With DFT-r2SCAN, we obtain for the (10-10) surface of hcp Sr in P63/mmc (14.5 Å film) a density of states within about 0.2 eV of the Fermi level of 1.375 states/eV per atom.

Calculations on a neutral phosphorus vacancy (VP) in chalcopyrite magnesium silicon diphosphide (32 atoms per supercell) with PBEsol+D3 yield a net spin moment of the cell of 0.923 μB and a largest spin moment on one atom of 0.175 μB.

Calculations on the (0001) surface of lonsdaleite (C) in P63/mmc (10.4 Å film, hydrogen-capped) with HSE06@PBE yield a calculated smallest direct gap of 3.121 eV. As measured, bulk C (diamond) has a smallest direct gap of 7.3 eV (E0' transition).

With PBE0+D3(BJ)-ATM, we obtain for a 2D form of gallium monosulfide in R-3m (1L) an electron affinity of 3.0 eV.

Calculations on Li2TaNbO6 in C2 with DFT-r2SCAN (remark: doubtful: the cell and its end members may not have kept one structure) yield an energy of mixing from LiNbO3 and LiTaO3 in the C2/m structure of 0.765 meV/atom.

Calculations on a 2D form of WReS4 in C2/m (2-layer slab) with r2SCAN+D3(BJ) yield a density of states within about 0.2 eV of the Fermi level of 0.458 states/eV per atom.

With DFT-PBE, we obtain for the In6Al(100) surface in C2/m (film thickness 11.7 Å) a density of states within about 0.2 eV of the Fermi level of 0.500 states/eV per atom.

With DFT-PBE, we obtain for the theta-tantalum mononitride(11-20) surface in P-6m2 (film thickness 8.8 Å) (remark: doubtful: it includes the strain energy of another functional's geometry) a surface energy of 3.4 J/m².

Calculations on ZrSSe in P3m1 with PBE+D3(BJ) yield a lattice constant a of 3.686 Å, a lattice constant c of 5.885 Å, a density of 4.849 g/cm³, a mean distance to the nearest neighbour of 2.598 Å and a mean spacing of the layers of 5.885 Å.

Calculations on a 2D form of 6H-cadmium(II) iodide in P3m1 (4-layer slab) with r2SCAN+D4 yield an ionization energy of 6.6 eV.

Calculations on a 2D form of ZnGe2SiTe2 in R3m (1L) with DFT (LDA) (remark: doubtful) yield a density of states within about 0.2 eV of the Fermi level of 0.241 states/eV per atom.

Calculations on a neutral N vacancy (site 1 of 4) in GeSi2N4 in Cc (28-atom cell) with HSE06@PBE yield a calculated widest gap near the Fermi level of 1.546 eV, a calculated gap between filled and empty levels of 0.959 eV, a net spin moment of the cell of 0.999 μB and a largest spin moment on one atom of 0.206 μB.

Calculations on a 2D form of 3R-tungsten disulphide in R3m (2-layer slab) with r2SCAN+D3(BJ) yield a cleavage energy of 0.5 J/m².

Calculations on a 2D form of HfZrSnSe6 in P312 (1L) with PBE+D3(BJ) yield an ionization energy of 5.7 eV.

With DFT-PBEsol, we obtain for the VTaNbC3(010) surface in Imm2 (film thickness 6.6 Å) a surface energy of 1.6 J/m².

With HSE06@PBE, we obtain for the wurtzite boron nitride(11-20) surface (film thickness 7.7 Å) a calculated smallest direct gap of 5.729 eV. In the lab, BN (hexagonal (layered), P63/mmc) shows a smallest direct gap of 6.42 eV (film, 300 K, photocurrent excitation spectroscopy).